Simulation summary

RPA@r2SCAN gives V4NiGaC2 in P-6m2 a ΔH_f of -0.45 eV per atom.
AM05 predicts that MgRuCuZn in Pmmm, #47 (remark: doubtful: it includes the strain energy of another functional's geometry) has a ΔH_f of -0.02 eV per atom.
MACE-MPA-0+D3(BJ) (machine-learned potential) predicts that C2H4O2SSe in Pc has a ΔH_f of -0.43 eV per atom.
PBEsol gives Hf₅TeS₃ in Cm, #8 a ΔH_f of -1.10 eV per atom.
vdW-DF3-opt1 predicts that ZrTe2 in Pa-3 (remark: doubtful: it includes the strain energy of another functional's geometry) has a ΔH_f of -0.64 eV per atom. When ZrTe2 (P-3m1) is measured, the formation enthalpy is -294.1 kJ/mol, or -1.016 eV/atom (powder, 298.15 K, fluorine combustion calorimetry).
AM05 predicts that CrFeIr₂ in Pmmm, #47 (remark: doubtful: it relaxed to a cell whose proportions differ from the given one's by over 8%) has a ΔH_f of -0.13 eV per atom.
r2SCAN gives BaAg₂SnSe₄ in I-42m, #121 a ΔH_f of -0.86 eV per atom.
PBEsol gives Ru2Cu3 in R-3m a ΔH_f of 0.14 eV per atom.
HSE06 predicts that Ta₂Mo₅ in C2/m, #12 has a ΔH_f of -0.16 eV per atom.
OFR2 predicts that Ta4Sb2AsP in P-3m1 has a ΔH_f of -0.17 eV per atom.
r2SCAN predicts that Fr₃HCl₂ in P-3m1, #164 has a ΔH_f of -1.50 eV per atom.
MACE-MPA-0 (machine-learned potential) predicts that Pb₃Mg₂Se₂Te₃ in Immm, #71 has a ΔH_f of -0.65 eV per atom.
vdW-DF-cx gives HfTaW₂C₄ in C2/m, #12 (remark: doubtful: it includes the strain energy of another functional's geometry) a ΔH_f of -0.42 eV per atom.
PBEsol predicts that V3Ta2Al in P4/mmm has a ΔH_f of -0.07 eV per atom.
r2SCAN predicts that TiRh₂B₄ in Immm, #71 (remark: doubtful: it includes the strain energy of another functional's geometry) has a ΔH_f of -0.65 eV per atom.
rVV10 gives C4H9NO3 in P212121 a ΔH_f of -0.57 eV per atom. Experiment gives C4H9NO3 (P212121) a formation enthalpy of -776.3 kJ/mol.